{"formula": "Fe-Co-Pd compound Fe5Co4Pd", "sg": "P4/m", "case": "-2.4% uniaxial strain along [110]", "xc": "PET-OMat-S (machine-learned potential)", "strain-induced change in total energy [meV atom⁻¹]": 1.488, "uniaxial stress σ (positive in tension) [GPa]": -1.647}
{"formula": "hafnium tantalum carbide HfTaC2", "sg": "P4/mmm", "xc": "GGA-PBE", "D(E) averaged from about 0.2 eV below to about 0.2 eV above EF [states/eV per atom]": 0.272, "Fermi-surface average of vF [10⁵ m/s]": 7.960, "Hill-averaged shear modulus GH [GPa]": 206.2, "VRH-averaged elastic modulus E [GPa]": 497.6, "C11 [GPa]": 545.1, "C12 [GPa]": 183.1, "experimental value": "HfTaC2 (alloy, Fm-3m): Young's modulus = 523.8 GPa"}
{"formula": "AlGa5P3As3", "sg": "Pmm2", "case": "+2% uniaxial strain along [001]", "xc": "PET-OMat-S (machine-learned potential)", "V/N [Å³/atom]": 22.4}
{"formula": "rhombohedral BTO", "sg": "R3m", "case": "+4.5% biaxial strain in the (0001) plane, other dimensions held", "xc": "WC", "calculated electronic band gap [eV]": 2.58, "experimental value": "BaTiO3 (perovskite): band gap = 3.2 eV (approximate, undoped)"}
{"formula": "Ge7C", "sg": "P3m1", "xc": "PET-OMat-S (machine-learned potential)", "lowest optical-branch frequency at the BZ center (negative for an imaginary mode) [cm⁻¹]": 50.29}
{"formula": "TiSnS3Se", "sg": "P3m1", "xc": "r²SCAN+D3(BJ)", "average electron effective mass [m0]": 0.81}
{"formula": "cubic perovskite SZO", "xc": "GGA-PBEsol", "V/N [Å³/atom]": 14.0, "experimental value": "SrZrO3 (Pnma): volume = 13.79 Å³/atom (diffraction)"}
{"formula": "AsInP2", "sg": "Cm", "xc": "GGA-PBEsol", "D(E) averaged from about 0.4 eV below to about 0.4 eV above EF [states/eV per atom]": 0.120}
{"formula": "hafnium vanadium sulfide HfVS4", "sg": "C2/m", "case": "spins alternating (010) planes", "xc": "HSEsol", "largest local magnetic moment (spin contribution) [Bohr magnetons]": 1.317}
{"formula": "AuGaBr4", "sg": "C2/m", "xc": "PBE+D3(BJ)", "B0 [GPa]": 14}
{"formula": "tantalum vanadium molybdenum carbide TaVMoC2", "sg": "R3m", "case": "+4.5% uniaxial strain along [1-100], other dimensions held", "xc": "r²SCAN", "mean nearest-neighbour distance [Å]": 2.125, "shortest center-to-vertex distance in the V coordination polyhedron [Å]": 2.149, "longest V–X distance (X = first-shell neighbor) [Å]": 2.216}
{"formula": "Co6MgGe3Si3", "sg": "P-6m2", "case": "+1.2% biaxial strain in the (0001) plane", "xc": "GGA-PBE", "V/N [Å³/atom]": 12.8}
{"formula": "WSeTe", "sg": "P-6m2", "xc": "optB88-vdW", "E_f [eV/atom]": -0.25}
{"formula": "Ga7AlP8", "sg": "P3m1", "case": "-2% biaxial strain in the (0001) plane", "xc": "revPBE", "V/N [Å³/atom]": 20.9}
{"formula": "GaInPSb", "sg": "Pmm2", "xc": "GGA-PBE", "V/N [Å³/atom]": 28.1}
{"formula": "BaCd2P2", "sg": "P-3m1", "case": "-1.6% biaxial strain in the (0001) plane", "xc": "GGA-PBE", "lowest optical-branch frequency at the BZ center (negative for an imaginary mode) [cm⁻¹]": 68.10}
{"formula": "cubic antiperovskite PbCa3O", "case": "+1% uniaxial strain along [110]", "xc": "r²SCAN", "density [g/cm³]": 4.977, "mean nearest-neighbour distance [Å]": 2.625, "shortest center-to-vertex distance in the O coordination polyhedron [Å]": 2.418, "longest O–X distance (X = first-shell neighbor) [Å]": 2.434, "mean ε_trans [%]": -0.154}
{"formula": "hafnium titanium silicide HfTi3Si4", "sg": "Pm", "case": "+1% biaxial strain in the (001) plane", "xc": "PET-OMat-S (machine-learned potential)", "strain-induced change in total energy [meV atom⁻¹]": 2.556, "mean in-plane normal stress in the tension-positive convention [GPa]": 2.611}
{"formula": "bismuth ruthenium aluminum oxide Bi2RuAlO6", "sg": "R-3", "xc": "GGA-PBEsol", "density [g/cm³]": 9.295, "mean nearest-neighbour distance [Å]": 2.020, "unit cell dimension a [Å]": 5.590, "c-axis lattice parameter [Å]": 12.71, "mean Ru-site bond distance (CN = 6) [Å]": 2.050}
{"formula": "Li-Ga compound LiGa2", "sg": "P6/mmm", "xc": "SevenNet-0 (machine-learned potential)", "V/N [Å³/atom]": 16.9}
{"formula": "HfS2 (hafnium disulfide)", "sg": "Fd-3m", "case": "+2% biaxial strain in the (111) plane", "xc": "PBE0@PBE", "calculated smallest valence-to-conduction band gap at the same k-point [eV]": 2.228}
{"formula": "Cd2SSe", "sg": "P4/mmm", "case": "at 2 GPa", "xc": "DFT-LDA", "Fermi-surface average of vF [10⁵ m/s]": 3.999}
{"formula": "delta′-LiAl3", "sg": "Pm-3m", "xc": "PBE+D3", "lowest optical-branch frequency at the BZ center (negative for an imaginary mode) [cm⁻¹]": 217.1}
{"formula": "copper magnesium phosphide CuMg4P3", "sg": "P-6m2", "case": "at 1 GPa", "xc": "GGA-PBEsol", "V/N [Å³/atom]": 18.1}